DFT results

PBE0@PBE gives HfGa<sub>2</sub>BaO<sub>6</sub> (I-42m, no. 121) a calculated lowest direct bandgap of 5.068 eV.

rVV10 predicts that GeBiSb<sub>3</sub>S<sub>7</sub> (P3m1, no. 156) (at 1 GPa) has a calculated lowest direct bandgap of 0.335 eV.

GW (G0W0 from PBE) gives anatase titanium(IV) oxide (I4<sub>1</sub>/amd, no. 141) (at 12 GPa) a calculated lowest direct bandgap of 3.962 eV. Experimentally, TiO2 (anatase, I41/amd) at ambient pressure has a smallest direct gap of 3.98 eV (experiment quoted from earlier work).

WC gives Hf<sub>2</sub>GeSiO<sub>8</sub> (Pm, no. 6) (+4.5% shear strain between [001] and [010]) a calculated lowest direct bandgap of 2.404 eV.

HSE06@PBE predicts that SnK<sub>2</sub>GeBr<sub>6</sub> (Pm, no. 6) has a calculated lowest direct bandgap of 3.488 eV.

GGA-PBEsol predicts that PbTi<sub>2</sub>SrO<sub>6</sub> (P4/mmm, no. 123) (at 2 GPa) has a calculated lowest direct bandgap of 2.069 eV.

HSE03 gives GeSi5N8 (Pm) a calculated lowest direct bandgap of 5.367 eV.

PBE0@PBE predicts that ZrHfCaBaO<sub>6</sub> (Pmmm, no. 47) has a calculated lowest direct bandgap of 6.050 eV.

HSE06@PBE gives Cs<sub>4</sub>SeS<sub>4</sub> (P-43m, no. 215) (+4.5% biaxial strain in the (111) plane, other dimensions held) a calculated lowest direct bandgap of 1.992 eV.

RPBE+D3 gives wurtzite aluminum monophosphide a calculated lowest direct bandgap of 2.500 eV. Measurements on AlP (zincblende, F-43m) find a smallest direct gap of 3.63 eV (4 K, optical).

HSE predicts that YLuO3 (P3m1) (on the lattice of LaLuO3) has a calculated lowest direct bandgap of 5.389 eV.

HSEsol gives In<sub>2</sub>YN<sub>3</sub> (P-3m1, no. 164) a calculated lowest direct bandgap of 1.693 eV.